Calculated properties

Crystal	Space group	System	experiment	Functional	Volume per atom [Å3/atom]
trigonal Rh$_2$In$_3$	P$\bar{3}$m1	under uniaxial strain of -0.8% in the [0001] direction	-	PET-OMat-S (machine-learned potential)	19.7
rhombohedral LaGaSe$_2$	R$\bar{3}$m	-	-	PBEsol	28.1
Mg2STe	R3m	-	-	r2SCAN	27.8
tetragonal LaPdGa$_5$	P4/mmm	-	-	PET-OMAD-S (machine-learned potential)	19.0
orthorhombic PdAu$_5$	Cmmm	-	-	r2SCAN+rVV10	16.8
orthorhombic ordered Ga$_{0.75}$Al$_{0.25}$P$_{0.25}$As$_{0.75}$	Pmm2	-	-	r2SCAN	22.1
tetragonal WRu$_2$Ni	P4/mmm	-	-	HSE06	13.1
β-cristobalite-type germanium(IV) oxide	I$\bar{4}$2d	-	GeO2 (P42/mnm): volume 9.21 Å³/atom (diffraction)	PET-OMat-S (machine-learned potential)	16.7
B1 titanium(IV) carbide	-	under uniaxial strain of -0.75% in the [001] direction	unstrained TiC (Fm-3m): volume 10.13 Å³/atom (diffraction)	r2SCAN	10.1
ZrCoNiZn	F-43m	-	-	optB88-vdW	13.9
orthorhombic Ga$_2$BiSbO$_8$	Cmmm	-	-	MACE-MPA-0 (machine-learned potential)	11.8
hexagonal MgCdZnTe$_3$	P6$_3$mc	-	-	LDA	30.9
monoclinic CaLa$_2$Ni$_2$	P2/m	-	-	MACE-MPA-0 (machine-learned potential)	26.6
TiCrRu5Ir	Amm2	under 16 GPa pressure	-	r2SCAN+SOC	13.0
γ′-trinickel aluminide	-	under biaxial strain of +1.6% in the (001) plane	-	MACE-MPA-0 (machine-learned potential)	11.4
orthorhombic ordered Zr$_2$Si$_{0.5}$Ge$_{0.5}$	Imma	-	-	HSE06	19.8